DFT results

Formula, Symmetry, Method, Result, measured
hexagonal Hf2MoN4Nb, No. 187, PET-OMAD-S (machine-learned potential), single-crystal elastic constant C44 126.1 GPa; ν (Hill average) 0.294; longitudinal wave speed c_L in a polycrystal 6.208 km s⁻¹; polycrystalline transverse sound velocity 3.353 km s⁻¹; Debye temperature derived from elastic moduli 505.6 K, -
tetragonal AgCl6Cs2Sc, No. 123, GGA-PBEsol, single-crystal elastic constant C44 9.60 GPa; ν (Hill average) 0.265; longitudinal wave speed c_L in a polycrystal 3.312 km s⁻¹; polycrystalline transverse sound velocity 1.874 km s⁻¹; Debye temperature derived from elastic moduli 203.6 K, -
TiNbMo2, Fm-3m, r²SCAN, single-crystal elastic constant C44 23.03 GPa; ν (Hill average) 0.414; longitudinal wave speed c_L in a polycrystal 5.402 km s⁻¹; polycrystalline transverse sound velocity 2.066 km s⁻¹; Debye temperature derived from elastic moduli 275.8 K, -
fluorite-type NiSi2, -, r²SCAN, single-crystal elastic constant C44 89.01 GPa, -
hexagonal CdO, No. 186, GGA-PBE, single-crystal elastic constant C44 16.55 GPa; ν (Hill average) 0.406; longitudinal wave speed c_L in a polycrystal 4.310 km s⁻¹; polycrystalline transverse sound velocity 1.714 km s⁻¹; Debye temperature derived from elastic moduli 225.2 K, "CdO (cubic, Fm-3m): Debye temperature 415 K"
Cd5S2SeTe2, R3m, PET-MAD-S 1.6 (machine-learned potential), single-crystal elastic constant C44 13.46 GPa; ν (Hill average) 0.351; longitudinal wave speed c_L in a polycrystal 3.542 km s⁻¹; polycrystalline transverse sound velocity 1.696 km s⁻¹; Debye temperature derived from elastic moduli 183.2 K, -
B2 AuZn, -, LDA, single-crystal elastic constant C44 59.44 GPa; ν (Hill average) 0.419, "C44 54.52 GPa (single crystal, ultrasonic pulse echo)"
Ga3Al3Sb5P, P3m1, PET-OMat-S (machine-learned potential), single-crystal elastic constant C44 24.04 GPa, -